DFT results

PBEsol predicts that Pt6Mn5Al (C2/m) (remark: not the ground state; without LO-TO splitting) has a top optical phonon of 308 cm-1.
r2SCAN gives YNiAl3 (Pnma) (-0.75% [010] uniaxial strain) a lattice constant a of 8.124 Å, a lattice constant b of 3.996 Å, a lattice constant c of 10.63 Å, a density of 4.400 g/cm³, a mean distance to the nearest neighbour of 2.523 Å and a shortest distance from Y to its first shell of neighbours of 3.015 Å. Measurements on YNiAl3 (Pnma) find a = 8.153 Å (polycrystal, X-ray powder diffraction, on the paper's own axes).
r2SCAN gives Sc3AlO (Pm-3m) (+1.5% isotropic strain within the (111) plane) a volume of 17.2 Å³/atom.
r2SCAN gives V3In (P4/mmm) an elastic Debye temperature of 429.0 K.
PBEsol predicts that MnFe2MgN (P4/mmm) has an energy of formation of -0.21 eV/atom.
DD-PBE0 gives H8N2ClF (F-43m) a computed band gap of 9.14 eV.
vdW-DF3-opt1 predicts that Hf3Pt4Ge4 (Immm) has a density of states within about 0.4 eV of the Fermi level of 0.327 states/eV per atom.
rev-vdW-DF2 gives InGa2TeSe2 (P3m1) (-2% isotropic strain within the (0001) plane) a volume of 27.7 Å³/atom.
HSEsol predicts that tin(II) oxide (Pmn2_1) has a computed smallest direct gap of 2.701 eV. Experiment gives SnO (P4/nmm) a smallest direct gap of 2.5 eV.
M08-SO gives Li4UO5 (I4/m) a computed smallest direct gap of 8.127 eV.
r2SCAN predicts that La4PdO7 (C2/m) (under uniaxial strain of -4.5% in the [100] direction, other dimensions fixed) has a mean distance to the nearest neighbour of 2.212 Å, a shortest distance from O to its first shell of neighbours of 1.989 Å and a longest distance from O to its first shell of neighbours of 2.451 Å.
LDA predicts that MgGa2SnO6 (P-3m1) (remark: doubtful: it relaxed to a cell whose proportions differ from the given one's by over 8%) has a mean electron mass of 0.20 m_e.